Simulation summary

* Sc2Ni2Si (space group Immm): vdW-DF2 (remark: doubtful: it includes the strain energy of another functional's geometry) formation enthalpy -0.60 eV per atom
* Zn3Pb2SiP6 (space group C2): vdW-DF-C09 density of states N(E) averaged over approximately E$_{F}$ ± 0.4 eV 0.085 states/eV per atom
* GaAl$_{3}$PAs$_{3}$ (space group Cm): rMS-RPBEl theoretical band gap 1.66 eV
* SiGe (space group P3m1), +3% biaxial strain in the (0001) plane: PET-MAD-S 1.6 (machine-learned potential) (remark: without LO-TO splitting) highest-frequency Γ mode without LO–TO splitting 406 cm⁻¹ [observed: Si0.5Ge0.5 (diamond-type random alloy, Fd-3m): highest zone-centre phonon 490 cm⁻¹ (film, 300 K, Raman scattering)]